First-principles data

r2SCAN+SOC run on intermetallic PtPd (No. 187), (11-20)-oriented surface, film thickness 6.8 Å finished: work function φ = 4.83 eV
WC run on NbWMo14 (P4/mmm), neutral H interstitial, 32-atom cell, from the pure elements (remark: doubtful: it includes the strain energy of another functional's geometry) finished: defect formation energy = 0.30 eV
r2SCAN+SOC run on intermetallic SrAg3Ga2 (No. 191), lead substitutional on gallium (PbGa), 1 in every 12 substituted finished: DOS within ~0.4 eV of EF = 0.430 states/eV per atom
r2SCAN run on Pb2 S2 Sn1 Te1 (No. 164), neutral antisite tellurium on the sulfur sublattice (TeS), 24-atom supercell, referenced to the pure elements finished: defect formation energy = 0.43 eV
r2SCAN+D3(BJ) run on Mg2Sn3ZnO6 (magnesium tin zinc oxide) (No. 6) finished: calculated widest DOS gap near the Fermi level EF = 1.316 eV, calculated highest occupied to lowest unoccupied eigenvalue gap = 1.316 eV
PET-OMat-S (machine-learned potential) run on Nb3MoAl2C2 (niobium molybdenum aluminum carbide) (No. 156) finished: Voigt–Reuss–Hill shear modulus = 101.7 GPa, Young's modulus (Voigt–Reuss–Hill average) = 253.5 GPa, single-crystal elastic constant C11 = 286.6 GPa, single-crystal elastic constant C12 = 80.33 GPa, single-crystal elastic constant C13 = 123.2 GPa, single-crystal elastic constant C33 = 272.7 GPa
SCAN+rVV10 run on chalcopyrite CdSnSb2, (110)-oriented surface, film thickness 18.4 Å (remark: doubtful: it includes the strain energy of another functional's geometry) finished: surface energy σ = 0.56 J m⁻²
r2SCAN run on Sc2FeRh5B2 (scandium iron rhodium boride) (No. 127) finished: lattice parameter along the a axis = 9.270 Å, c = 3.047 Å [measured: a = 9.284, c = 3.059 Å (298 K)]
PBEsol run on intermetallic Nb4Mo5 (No. 164) finished: DOS within ~0.4 eV of EF = 0.555 states/eV per atom
WC run on Te2As2Se, sheet finished: ionization potential = 4.83 eV
r2SCAN run on WMoC (tungsten molybdenum carbide) (No. 29), (100)-oriented surface, film thickness 9.0 Å finished: work function φ = 4.29 eV
BEEF-vdW run on 4H(b)-tantalum(IV) selenide, bismuth substitutional on tantalum (BiTa) (site 1 of 2), 1 in every 16 substituted (remark: doubtful: the cells may differ in a second way, such as a distortion that only some of them made, so their differences needn't come from the stated change) finished: substitution energy = 3.12 eV
r2SCAN+SOC run on As1 In4 Sb3 (No. 156) finished: DOS within ~0.4 eV of EF = 0.038 states/eV per atom
HSE06 run on Ag1 Cu1 Ga4 V1 Zr1 (No. 25) (remark: doubtful: the cells may be in different spin or electronic states, so their differences needn't come from the stated change) finished: DOS within ~0.4 eV of EF = 0.423 states/eV per atom, formation energy referenced to the P4mm phases of ZrVCu2Ga4 and ZrVAg2Ga4 = 56.59 meV/atom
r2SCAN run on Ti5GaSb2 (I4/mcm), (101) surface, 9.2 Å film finished: mean nearest-neighbor separation = 2.697 Å, distance between the top and bottom atomic planes of the slab = 7.940 Å, minimum nearest-neighbour distance = 2.598 Å
r2SCAN+D3(BJ) run on TiNbPdZn (P4mm) finished: DOS within ~0.2 eV of EF = 0.754 states/eV per atom, Fermi-surface average of vF = 2.606 10⁵ m/s
r2SCAN+rVV10 run on tetradymite-type Sb2SeTe2 (No. 166), aluminum substitutional on antimony (AlSb), 7.14% Al substitution finished: lattice parameter along the a axis = 4.185 Å, c = 30.50 Å, mean distance between the dopant and its 6 nearest neighbours = 2.733 Å, ΔV_atom/V_atom = -0.458 %
PBEsol run on intermetallic MnFe5Pd3Ni3 (No. 8), neutral antisite manganese on the nickel sublattice (MnNi) (site 2 of 3), calculated in a cell of 36 atoms finished: maximum site-projected spin moment = 3.439 Bohr magnetons
PBEsol run on intermetallic IrAl3 (No. 62), germanium substitutional on aluminum (GeAl) (site 1 of 2), 1 in every 24 substituted finished: substitution energy = 0.71 eV
r2SCAN run on intermetallic Ti3Sn (No. 221), gold substitutional on tin (AuSn), 1 in every 8 substituted finished: substitution energy = 0.03 eV
r2SCAN run on Ir2Rh (P-3m1), (0001) surface, 13.2 Å film finished: mean nearest-neighbor separation = 2.676 Å, distance between the top and bottom atomic planes of the slab = 10.93 Å, minimum nearest-neighbour distance = 2.662 Å
v2-sregTM run on germanium(II) sulfide (No. 186), isolated sheet, 1 ML (remark: doubtful) finished: ionization potential = 6.72 eV [measured: GeS (orthorhombic (GeS-type, Pnma)): ionisation energy 5.7 eV (photoemission)]
PBEsol run on HfRhAs (hafnium rhodium arsenide) (No. 189), (10-10)-oriented surface, film thickness 22.9 Å finished: DOS within ~0.2 eV of EF = 0.479 states/eV per atom
MACE-MPA-0 (machine-learned potential) run on Ge1 O4 Si1 (No. 7), (010)-oriented surface, film thickness 7.1 Å finished: surface energy σ = 1.38 J m⁻²